Computed values

formula; space group; case; method; remark; result; measured
CoMn4C2P; I4/mcm; -; PBE; -; maximum atom-resolved spin moment 0.000 μ_B; -
AlFeLa2O6; Fm-3m; at 2.5 gigapascals; PBEsol; -; total magnetic moment per atom 0.10 μB/atom; -
ordered W0.25Mo0.75Te2; Imm2; -; optB88-vdW; -; average volume per atom 27.2 Å³ per atom; -
VZrN2; R-3m; -; PBEsol; -; "N(E) within ~0.2 eV of EF 0.479 states/eV per atom; mean magnitude of the group velocity on the Fermi surface 4.555 10⁵ m/s"; -
ZrNbSr2O6; P4/mmm; -; SevenNet-l3i5 (machine-learned potential); without LO-TO splitting; maximum zone-center phonon frequency (no LO-TO splitting) 662 cm^-1; -
CsCl-type YMg; -; -; PBE; -; average volume per atom 27.5 Å³ per atom; volume = 27.65 Å³/atom (diffraction)
FeMn; P4/mmm; +2.4% strain applied along the [001] axis; MEAM (force field); without LO-TO splitting; maximum zone-center phonon frequency (no LO-TO splitting) 209 cm^-1; -
MnTe; P63/mmc; +3% biaxial strain in the (11-20) plane; r²SCAN; -; total magnetic moment per atom 0.00 μB/atom; -